Calculated properties

According to DFT (PBEsol), ordered SrZr₀.₅Ti₀.₅O₃ in I4/m has a volume of 12.7 Å³/atom.

At the PBE+D3 level, BaSb₂ in Pa3̄ shows a density of states within about 0.4 eV of the Fermi level of 1.216 states/eV per atom.

At the DFT (PBEsol) level, WVSn2S8 in C2/m shows a shortest distance from Sn to its first shell of neighbours of 2.601 Å and a longest distance from Sn to its first shell of neighbours of 2.635 Å.

At the DFT-LDA level, Zr₃CN in R3c (+2% (101̄0) biaxial strain, out-of-plane dimension fixed) shows a density of states within about 0.2 eV of the Fermi level of 0.756 states/eV per atom, an energy relative to the unstrained cell of 16.42 meV/atom and a mean in-plane stress, positive in tension of 8.799 GPa.

According to PET-OMAD-S (machine-learned potential), Si-III (remark: without LO-TO splitting) has a highest zone-center phonon frequency of 465 cm-1. In experiments on Si (diamond, Fd-3m), the highest zone-centre phonon is 519.5 cm⁻¹ (Raman).

According to r2SCAN meta-GGA, Ti₂HfCN₂ in P3m1 has a density of states within about 0.2 eV of the Fermi level of 0.343 states/eV per atom.

At the PET-MAD-S 1.6 (machine-learned potential) level, ordered Hf₀.₅Ti₀.₅C in Pmmn shows a formation energy of -1.06 eV/atom.

According to DFT (PBE), ScTaO₄ in P4̄m2 has a hole mass (harmonic mean over directions) of 1.311 m_e.

According to DFT (PBE), Fe₂Co₂PtNi in P4mm (+1.2% (001) biaxial strain) has a strain normal to the (001) plane of -1.663 %.

At the PW91 level, NiAl₂ in P3̄m1 (uniaxial strain ε = -1.6% along [0001]) (remark: doubtful) shows a mean Fermi velocity of 5.888 10⁵ m/s.

At the DFT (PBEsol) level, PdPb₂ in I4/mcm (at 1 GPa) shows a volume of 22.6 Å³/atom. In experiments on PdPb2 (I4/mcm) at ambient pressure, the volume is 22.95 Å³/atom (diffraction).

According to revPBE, K₅NCl₂ in P4/mmm (remark: doubtful) has a density of states within about 0.2 eV of the Fermi level of 0.206 states/eV per atom.

According to r2SCAN meta-GGA, PbGe₇ in Pmm2 has a volume of 24.9 Å³/atom.

According to DFT (PBE), a free-standing 2D crystal of ordered BiInSe₀.₅Te₂.₅ (remark: doubtful) has an ionization energy of 5.12 eV.

At the DFT-LDA level, MoCo in Pm3̄m shows a density of states within about 0.2 eV of the Fermi level of 2.007 states/eV per atom, a mean Fermi velocity of 2.648 10⁵ m/s, a spin polarisation near the Fermi level of -34.34 % and a largest spin moment on one atom of 1.232 μB.

At the optB88-vdW level, 2H-WSSe in P6₃mc (+2% (0001) biaxial strain) shows a mean electron effective mass of 0.50 m_e.